Computed values

ZnBa<sub>3</sub>N<sub>2</sub>O in P4/mmm was studied in PBEsol (remark: without LO-TO splitting), where its highest phonon wavenumber at q = 0 (without LO–TO splitting) equals 641 1/cm. Within r²SCAN, Ni4Zn3Al in I4/mmm (remark: without LO-TO splitting) is found to have a highest phonon wavenumber at q = 0 (without LO–TO splitting) of 336 1/cm. PdCs<sub>2</sub>Te<sub>2</sub> in Immm was studied in PBEsol (remark: without LO-TO splitting), where its highest phonon wavenumber at q = 0 (without LO–TO splitting) equals 200 1/cm. Within r²SCAN, Li<sub>4</sub>Se<sub>3</sub>S in P3m1 (sheared by +3.6% between the [0001] and [11-20] axes) (remark: without LO-TO splitting) is found to have a highest phonon wavenumber at q = 0 (without LO–TO splitting) of 357 1/cm. AlBiS<sub>3</sub> in P2<sub>1</sub>/m was studied in PET-OMAD-S (machine-learned potential) (remark: without LO-TO splitting), where its highest phonon wavenumber at q = 0 (without LO–TO splitting) equals 417 1/cm. Within r²SCAN, LuK<sub>3</sub>Br<sub>6</sub> in R3 (remark: without LO-TO splitting) is found to have a highest phonon wavenumber at q = 0 (without LO–TO splitting) of 167 1/cm. Within PBEsol0+SOC, Cd<sub>4</sub>MgO<sub>5</sub> in I-4 (remark: without LO-TO splitting) is found to have a highest phonon wavenumber at q = 0 (without LO–TO splitting) of 526 1/cm. D022 VNi3 in I4/mmm (-0.8% uniaxial strain along [001]) was studied in r²SCAN (remark: without LO-TO splitting), where its highest phonon wavenumber at q = 0 (without LO–TO splitting) equals 277 1/cm. Within HSE06, Pb<sub>5</sub>STe<sub>4</sub> in R3m (remark: without LO-TO splitting) is found to have a highest phonon wavenumber at q = 0 (without LO–TO splitting) of 209 1/cm. Within MACE-MPA-0 (machine-learned potential), ordered Ba0.5Ca0.5HfO3 in Imm2, no. 44 (remark: without LO-TO splitting) is found to have a highest phonon wavenumber at q = 0 (without LO–TO splitting) of 764 1/cm. Within LDA, PtS2 in P63mc (remark: without LO-TO splitting) is found to have a highest phonon wavenumber at q = 0 (without LO–TO splitting) of 352 1/cm. Measurements on PtS2 (P-3m1) find a highest zone-centre phonon of 343 cm⁻¹ (film, Raman). Sn<sub>2</sub>CuPd<sub>2</sub> in P-3m1 (at the lattice parameters of Pd<sub>2</sub>AgSn<sub>2</sub>) was studied in PBEsol (remark: without LO-TO splitting), where its highest phonon wavenumber at q = 0 (without LO–TO splitting) equals 184 1/cm. Within PBEsol, CdHOBr in P6<sub>3</sub>mc (+4.5% equibiaxial strain in (0001), other strain components zero) (remark: without LO-TO splitting) is found to have a highest phonon wavenumber at q = 0 (without LO–TO splitting) of 3563 1/cm. Within PBEsol, CrPb2 in P6422 (remark: without LO-TO splitting) is found to have a highest phonon wavenumber at q = 0 (without LO–TO splitting) of 107 1/cm. CsBeAs in P-6m2 was studied in PBEsol (remark: without LO-TO splitting), where its highest phonon wavenumber at q = 0 (without LO–TO splitting) equals 523 1/cm. GaAl<sub>2</sub>CuLa in I4mm (biaxially strained by +1.5% in the (001) plane) was studied in MACE-MPA-0 (machine-learned potential) (remark: without LO-TO splitting), where its highest phonon wavenumber at q = 0 (without LO–TO splitting) equals 273 1/cm.